Calculated properties

* trigonal Li2Ga2Nb2O9(0001) slab [P-3c1, No. 165]: DFT (r2SCAN) surface formation energy 0.88 J/m²
* L12 Cu3Al, pH: 7: a Pourbaix diagram (r²SCAN, with tabulated energies of ions and oxides) energy above the Pourbaix hull at pH = 7 and E = 1.23 V 2.88 eV per atom, fraction of non-O, non-H atoms dissolved or released as gas at pH 7 and 1.23 V 0.00 %, volume of O-bearing solid corrosion products normalized to the volume of material consumed (pH 7, 1.23 V) 2.3
* TiVC2 [I41/amd]: DFT (PBEsol) formation energy from the elements -0.72 eV per atom
* orthorhombic HfSnO4 [Cmmm, No. 65]: hybrid DFT (HSE06) calculated lowest direct bandgap 4.12 eV
* monoclinic PbPd3O8 [Pm, No. 6]: DFT (r2SCAN) magnetic moment per atom 0.00 μB per atom
* rhombohedral NaGa3N3H [R3m, No. 160]: DFT (r2SCAN) lattice thermal conductivity along the a axis at 300 K from the Boltzmann transport equation with r2SCAN 47.33 W/(m·K), lattice contribution to the thermal conductivity along b at 300 K (Boltzmann transport, r2SCAN meta-GGA) 47.33 W/(m·K), lattice thermal conductivity along the c axis at 300 K (BTE, r2SCAN) 6.41 W/(m·K), Λ_50 at 300 K (phonon BTE, r2SCAN) 50.5 nm, average LTC at 300 K excluding isotope scattering, from r2SCAN Boltzmann transport calculations 36.23 W/(m·K), τ_4ph⁻¹/τ_tot⁻¹ for heat-carrying modes (r2SCAN-BTE, T = 300 K) 9.4 %
* rhombohedral Zr3Te4 [R3m, No. 160]: r²SCAN+rVV10 average volume per atom 27.0 Å^3/atom
* monoclinic ZnSc8Ti9N18 [C2/m, No. 12]: DFT (r2SCAN) formation energy from the elements -1.94 eV per atom
* AuInSiTe4 [P222]: AMSET without the carriers' screening of phonons (r²SCAN's bands fitted to HSE06's, with spin-orbit coupling) Seebeck coefficient calculated with AMSET at 900 K and an electron concentration of 10¹⁹ cm⁻³ -293 uV/K, 1/τ_POP (electrons, pure crystal, 900 K) 82.1 per ps, POP share of the total electron scattering rate at 900 K (pure crystal) 89 %, electrical conductivity σ calculated with AMSET for 10¹⁹ cm⁻³ electron doping at 900 K 99 S/cm
* orthorhombic CsNaY3(O2)F9 [Ama2, No. 40]: r²SCAN+rVV10 average volume per atom 15.6 Å^3/atom
* orthorhombic La3GaN4 [Pmc2_1, No. 26]: DFT (r2SCAN) D_calc 6.54 g/cm^3, formation energy with respect to competing phases 81 meV/atom, cohesive energy of the solid 5.47 eV per atom
* ZnPtO2 [P-4m2], (113) surface: DFT (r2SCAN) surface formation energy 1.33 J/m²
* CaHf2N3 [P-3m1]: DFT (r2SCAN) lowest principal plasma energy 2.95 eV, middle principal plasma frequency normalised by the highest 1, planar-surface α_s 49 %, light transmittance τ_v of a layer of thickness 10 nm under daylight illumination 86 %, Q_LSP (−ε′/ε″) at 633 nm 0.68, power reflection coefficient at 633 nm 36 %
* orthorhombic Cs2YAlO4 [Pca2_1, No. 29]: hybrid DFT (HSE06) calculated lowest direct bandgap 5.17 eV
* Ag2HgGeS4 [I-42m], (101) surface: DFT (r2SCAN) surface formation energy 0.32 J/m²
* triclinic AlCrV2O8 [P-1, No. 2]: derived from displacements and Berry phases for the dielectric response (r²SCAN+U) ω_min of the polar optical modes 154 cm^-1
* rhombohedral La2NiIr3(0001) slab [R-3m, No. 166], spin polarization neglected: DFT (r2SCAN) vacuum work function 2.61 eV
* Y3N2F2 [Cmcm]: r²SCAN+D4 average volume per atom 15.1 Å^3/atom
* cubic Mg2Hf3O8(100) slab [P4_332, No. 212]: DFT (r2SCAN) surface formation energy 1.36 J/m²
* monoclinic NaLaAl4Si4 [P2/m, No. 10]: r²SCAN, with independent particles extinction coefficient k of the film at 365 nm 3.05, index of refraction of the film at 365 nm 3.26
* trigonal La2AlI3 [P-3m1, No. 164]: r²SCAN, from the optical spectrum intraband plasma energy ħω_p 1.41 eV
* PbThMo10Re2Se6S10 [P-1]: DFT (r2SCAN) average volume per atom 19.5 Å^3/atom
* cubic RhBe2Al [Fm-3m, No. 225]: DFT (r2SCAN) average volume per atom 10.9 Å^3/atom
* trigonal LiMg2Bi2 [P-3m1, No. 164]: r²SCAN+rVV10 Drude plasma frequency for E ∥ a 3.15 eV, Drude plasma frequency for E ∥ b 3.15 eV, ω_p,c 4.91 eV, ω_p (maximum over directions) 4.91 eV
* rhombohedral SnBi6Sb2Se [R3m, No. 160]: r²SCAN+rVV10 D_calc 8.55 g/cm^3, formation energy with respect to competing phases 19 meV/atom, cohesive energy of the solid 2.79 eV per atom, N(E_F) 0.04 per eV per atom
* A15 Mo3Ge(210) slab: DFT (PBEsol) surface formation energy 2.81 J/m²
* hexagonal LaTa3O6 [P6_322, No. 182]: hybrid DFT (HSE06) formation energy from the elements -2.84 eV per atom
* tetragonal BeGeSb2 [I-42d, No. 122]: derived from AMSET without the carriers' screening of phonons (r²SCAN's bands fitted to HSE06's, with spin-orbit coupling), and from the phonons' Boltzmann equation (r²SCAN+rVV10) peak n-type ZT at 600 K with the lattice thermal conductivity scaled from 300 K 0.2
* rhombohedral Sc3AlB4N2 [R-3m, No. 166], spin-orbit: if heavy: DFT (r2SCAN) r2SCAN square-wire resistivity ρ (w = 8 nm, T = 300 K, any SOC correction included) 35.0 uOhm cm
* rhombohedral SrPb4Te5 [R-3m, No. 166]: r²SCAN+rVV10 B_0 43 GPa
* hexagonal Ge2NbN4 [P6_3/mmc, No. 194]: DFT (r2SCAN) light transmittance τ_v of a layer of thickness 200 nm under daylight illumination 4 %, Q_LSP (−ε′/ε″) at 555 nm 0.00, power reflection coefficient at 555 nm 28 %, difference in reflectivity between polarization directions at a wavelength of 555 nm 2 points
* rhombohedral Zn4Ga5Al3O16(10-11) slab [R-3m, No. 166]: DFT (r2SCAN) (remark: may be polar) surface formation energy 1.69 J/m²